DFT results

Calculations on InHf2Zr3N4 (C2/m) with BEEF-vdW yield a volume of 14.8 Å³/atom.
With PBEsol, we obtain for orthorhombic Se1 Te2 Zr3 (Cmcm) a volume of 21.9 Å³/atom.
With PET-MAD-S 1.6 (machine-learned potential), we obtain for SrScCuSSe2 (Cmcm) a volume of 21.7 Å³/atom.
With MACE-MPA-0 (machine-learned potential), we obtain for rutile TiO2 (P42/mnm) a volume of 10.7 Å³/atom. When it is measured, the volume is 10.41 Å³/atom (diffraction).
Calculations on tetragonal La3 Li4 O8 Sb1 (I4mm) with PBEsol yield a volume of 13.9 Å³/atom.
Calculations on orthorhombic Ca4 Mg1 S5 (Immm) with optB88-vdW yield a volume of 22.2 Å³/atom.
Calculations on full-Heusler TiFe2Sn with PBEsol yield a volume of 13.3 Å³/atom. In experiments on TiFe2Sn (Fm-3m), the volume is 13.96 Å³/atom (diffraction).
With r²SCAN, we obtain for cubic Ce1 In1 Pt4 (F-43m) a volume of 18.4 Å³/atom.
With MACE-MPA-0 (machine-learned potential), we obtain for orthorhombic Li2 Nb1 S4 V1 (Amm2) a volume of 15.6 Å³/atom.
Calculations on rhombohedral Ni4 Sc3 Y1 (R-3m) with PBEsol yield a volume of 16.1 Å³/atom.
Calculations on monoclinic Al3 Se3 Te1 (Pm) with rev-vdW-DF2 yield a volume of 22.9 Å³/atom.
With SevenNet-l3i5 (machine-learned potential), we obtain for orthorhombic Br4 Cs3 F4 Rb1 (Amm2) a volume of 31.9 Å³/atom.
With HSE06, we obtain for orthorhombic Ac2 Cs1 F7 (Cmmm) a volume of 23.6 Å³/atom.
Calculations on PtCu3 (I4/mmm) with r²SCAN yield a volume of 12.5 Å³/atom.
With r2SCAN+rVV10, we obtain for orthorhombic Cu1 Mo2 Ni2 Pt6 W1 (Cmmm) a volume of 14.0 Å³/atom.
Calculations on orthorhombic ordered PbS0.2Te0.8 (Immm) with r²SCAN yield a volume of 33.2 Å³/atom.